Calculated properties

MACE-MPA-0 (machine-learned potential) run on rhombohedral Mo3PdSe8 (space group R-3, rhombohedral) (remark: without LO-TO splitting) finished: highest Γ-point phonon frequency = 169 cm-1
r²SCAN run on B6Si (space group R-3m) (remark: without LO-TO splitting) finished: highest Γ-point phonon frequency = 985 cm-1
rev-vdW-DF2 run on trigonal ZrPtS2Te2 (space group P3m1, trigonal) (remark: without LO-TO splitting) finished: highest Γ-point phonon frequency = 299 cm-1
GGA-PBEsol run on orthorhombic TiMo5IrAg (space group Pmm2, orthorhombic) (remark: without LO-TO splitting) finished: highest Γ-point phonon frequency = 322 cm-1
PET-OMAD-S (machine-learned potential) run on Rb2MgCdAs2 (space group P-4m2) (remark: without LO-TO splitting) finished: highest Γ-point phonon frequency = 249 cm-1
GFN1-xTB (tight binding) run on rhombohedral Ge5Si3 (space group R3m, rhombohedral), -1.2% uniaxial strain along [11-20] (remark: without LO-TO splitting) finished: highest Γ-point phonon frequency = 337 cm-1
GGA-PBEsol run on monoclinic CsSnFBr2 (space group P21/m, monoclinic), at 6 GPa (remark: without LO-TO splitting) finished: highest Γ-point phonon frequency = 435 cm-1
r²SCAN run on cubic NaSrZnBi (space group F-43m, cubic) (remark: without LO-TO splitting) finished: highest Γ-point phonon frequency = 137 cm-1
PET-OMAD-S (machine-learned potential) run on tetragonal PdPt3Zn4 (space group P4/mmm, tetragonal) (remark: without LO-TO splitting) finished: highest Γ-point phonon frequency = 215 cm-1
HSE run on tetragonal Hf3MoRu2 (space group P4/mmm, tetragonal) (remark: without LO-TO splitting) finished: highest Γ-point phonon frequency = 228 cm-1
GGA-PBEsol run on tetragonal Ba2OTe (space group P4/nmm, tetragonal) (remark: without LO-TO splitting) finished: highest Γ-point phonon frequency = 380 cm-1
GGA-PBEsol run on monoclinic RbKCaSnO4 (space group P2/m, monoclinic), -1.5% biaxial strain in the (001) plane (remark: without LO-TO splitting) finished: highest Γ-point phonon frequency = 522 cm-1
PET-OMat-S (machine-learned potential) run on orthorhombic Ba2Mn4PbGe3 (space group Amm2, orthorhombic) (remark: doubtful: it relaxed to a cell whose proportions differ from the given one's by over 8%; without LO-TO splitting) finished: highest Γ-point phonon frequency = 236 cm-1
r²SCAN run on rhombohedral In2PAs (space group R3m, rhombohedral), +3% biaxial strain in the (0001) plane (remark: without LO-TO splitting) finished: highest Γ-point phonon frequency = 316 cm-1
r²SCAN run on tetragonal Pd3FeZn2 (space group P4/mmm, tetragonal) (remark: without LO-TO splitting) finished: highest Γ-point phonon frequency = 240 cm-1
r²SCAN run on tetragonal Mo2Ag2Cu (space group I4mm, tetragonal), at 4 GPa (remark: without LO-TO splitting) finished: highest Γ-point phonon frequency = 234 cm-1
r²SCAN run on CoPtCu10 (space group C2/m), at 1.5 GPa (remark: without LO-TO splitting) finished: highest Γ-point phonon frequency = 264 cm-1
r²SCAN run on scheelite scandium vanadate, +1.5% biaxial strain in the (001) plane, other dimensions held (remark: without LO-TO splitting) finished: highest Γ-point phonon frequency = 818 cm-1; vs experiment: unstrained ScVO4 (I41/a): highest zone-centre phonon 826.1 cm⁻¹ (powder, Raman)
PET-OMAD-S (machine-learned potential) run on cubic MgTiIrAl (space group F-43m, cubic) (remark: without LO-TO splitting) finished: highest Γ-point phonon frequency = 360 cm-1
HSE12s run on tetragonal AlNbO4 (aluminium niobate) (space group I41md, tetragonal), +1.5% shear strain between [001] and [100] (remark: without LO-TO splitting) finished: highest Γ-point phonon frequency = 904 cm-1
HSE run on tetragonal ZrIrNiSi2 (space group I-4m2, tetragonal) (remark: without LO-TO splitting) finished: highest Γ-point phonon frequency = 555 cm-1
r²SCAN run on orthorhombic KNaAu2Te2 (space group Amm2, orthorhombic), on the lattice of KNaAu2Se2 (remark: without LO-TO splitting) finished: highest Γ-point phonon frequency = 202 cm-1
GGA-PBEsol run on rhombohedral BaB2GeO6 (space group R-3, rhombohedral), -0.75% uniaxial strain along [0001] (remark: without LO-TO splitting) finished: highest Γ-point phonon frequency = 1223 cm-1
GGA-PBEsol run on trigonal Sn5Si2C (space group P3m1, trigonal), at 2 GPa (remark: without LO-TO splitting) finished: highest Γ-point phonon frequency = 695 cm-1
r²SCAN run on hexagonal close-packed iridium, +3.6% biaxial strain in the (11-20) plane, other dimensions held (remark: without LO-TO splitting) finished: highest Γ-point phonon frequency = 147 cm-1
GGA-PBEsol run on B2 TiCo, +2% biaxial strain in the (110) plane (remark: without LO-TO splitting) finished: highest Γ-point phonon frequency = 234 cm-1
r²SCAN run on monoclinic Au2HgSnSSe3 (space group Cm, monoclinic), on the lattice of Ag2HgSnSSe3 (remark: doubtful: this method may have relaxed the cell to another structure than the given one; without LO-TO splitting) finished: highest Γ-point phonon frequency = 317 cm-1
GGA-PBEsol run on tetragonal Ga2AlN3 (space group I-4m2, tetragonal), at 2.5 GPa (remark: without LO-TO splitting) finished: highest Γ-point phonon frequency = 744 cm-1
GGA-PBEsol run on tetragonal TiIrRuAl6 (space group P4mm, tetragonal) (remark: without LO-TO splitting) finished: highest Γ-point phonon frequency = 426 cm-1
HSE run on tetragonal Na2LiAlI4 (space group I4/mmm, tetragonal) (remark: without LO-TO splitting) finished: highest Γ-point phonon frequency = 198 cm-1
r²SCAN run on tetragonal SrIrGe3 (space group I4mm, tetragonal) (remark: without LO-TO splitting) finished: highest Γ-point phonon frequency = 234 cm-1
GGA-PBEsol run on Cs2MgBrClI2 (space group Immm) (remark: without LO-TO splitting) finished: highest Γ-point phonon frequency = 210 cm-1